Calculated properties

compound  symmetry  system  theory  remark  result  measured
Ta2WVS8  P3m1  neutral vanadium antisite on the Ta site (site 1 of 2), calculated in a cell of 36 atoms  PBEsol+DMFT  -  maximum long-time d-shell magnetic moment in the paramagnetic phase 1.200 μB; largest instantaneous d-shell moment m_inst 2.055 μB  -
Hf4RhPd  Cmmm  -  GGA-PBEsol  -  formation enthalpy -0.56 eV per atom  -
TaNbMoAl9  Fmm2  neutral H interstitial, 36-atom cell  HSE03  -  density of states within about 0.4 eV of the Fermi energy 0.261 states/eV per atom  -
PdTeSe  P21/m  (010) surface, 5.9 Å film  r2SCAN+SOC  doubtful: it includes the strain energy of another functional's geometry  specific surface energy 0.67 J m⁻²  -
wolframite-type InNbO4  -  (010) surface, 11.6 Å thin film  HSE03  -  calculated energy gap 4.61 eV  -
Co6PdNi  P3m1  (11-20) surface, 3.8 Å thin film  r2SCAN+rVV10  -  calculated energy gap 0.00 eV  -
CsAuTe  -  (001)-oriented film, roughly 14 Å in thickness, outermost Cs sites occupied by Na  HSE  -  calculated Eg^dir 1.549 eV  -
Pd7Ni5  C2/m  -  r²SCAN  -  minimum interatomic distance 2.540 Å  -
Zr3Ti3Sn2Si  P-62m  Hf substituting for Zr, 1 in 9  r²SCAN  -  density of states within about 0.4 eV of the Fermi energy 0.566 states/eV per atom  -
Mg2ZnSSe2  Cmc21  Cu at the Zn position (Cu_Zn), substitution level 1/8  r2SCAN+rVV10  -  net spin magnetization integrated over the cell 1 μB; largest local spin magnetic moment μ_spin 0.426 μB  -
Rh2Ga2Ge  P-3m1  -  MACE-MPA-0 (machine-learned potential)  -  Hill shear modulus 47.61 GPa; Young's modulus (Voigt–Reuss–Hill average) 128.5 GPa; elastic stiffness coefficient c11 198.3 GPa; elastic stiffness coefficient c12 109.0 GPa; elastic stiffness coefficient c13 110.9 GPa; elastic stiffness coefficient c33 220.0 GPa  -
TiTa2NbMo4  R-3m  (11-20) surface, 9.0 Å thin film  HSE12  -  calculated energy gap 0.00 eV  -
hexagonal CoS  -  -  r2SCAN+rVV10  -  atomic volume 12.2 A^3/atom  volume 12.66 Å³/atom (diffraction)
La2Al2PbGe3  P3m1  -  DFT-LDA  -  atomic volume 23.7 A^3/atom  -
Ba7Al4Ge9  Fmm2  Cd substituting for Al (4-fold site), 1 in 8  r²SCAN  -  cell parameter a 10.42 Å; b-axis length 26.00 Å; unit-cell edge length c 8.686 Å; average bond length at the dopant site (4 nearest neighbors) 2.669 Å; relative change in volume per atom 0.870 %  -
CdZn3Se2Te2  Pmm2  As at the Se position (As_Se) (next to 4 Zn), substitution level 1/8  HSE  -  ΔE_sub 2.30 eV  -
RuB2  Pmmn  Li substituting for Ru, 1 in 8  r²SCAN  -  cell parameter a 2.835 Å; b-axis length 4.614 Å; unit-cell edge length c 4.054 Å; average bond length at the dopant site (8 nearest neighbors) 2.205 Å; relative change in volume per atom -1.409 %  -
Ti2RhC  R-3m  (11-20) surface, 4.4 Å thin film  r2SCAN+SOC  -  density of states within about 0.2 eV of the Fermi energy 0.971 states/eV per atom  -
La8P3Se5  R-3m  neutral Se antisite on the P site (Se_P), 32-atom host supercell, chemical potentials taken from the elemental phases  PET-MAD-S 1.6 (machine-learned potential)  -  energy of formation -0.61 eV  -
Mg6Ga5N  R-3c  Si substituting for Ga (10-fold site), 1 in 10  r²SCAN  -  density of states within about 0.4 eV of the Fermi energy 0.264 states/eV per atom  -
SnPt3S2Se6  Pm  nanosheet, 2L  r2SCAN+D3(BJ)+SOC  doubtful  CBM depth below vacuum 4.93 eV  -
Ni12Zn3Ge  Im-3m  -  GGA-PBEsol  -  formation enthalpy -0.17 eV per atom  -
Hf4TiC5  I4/m  Sc at the Ti position (Sc_Ti), substitution level 1/4  r²SCAN  -  cell parameter a 7.271 Å; unit-cell edge length c 4.603 Å; average bond length at the dopant site (6 nearest neighbors) 2.339 Å; relative change in volume per atom 0.893 %  -
WRh3  P63/mmc  Co at the Rh position (Co_Rh), substitution level 1/18  HSE  doubtful  net spin magnetization integrated over the cell 5.216 μB; largest local spin magnetic moment μ_spin 2.253 μB  -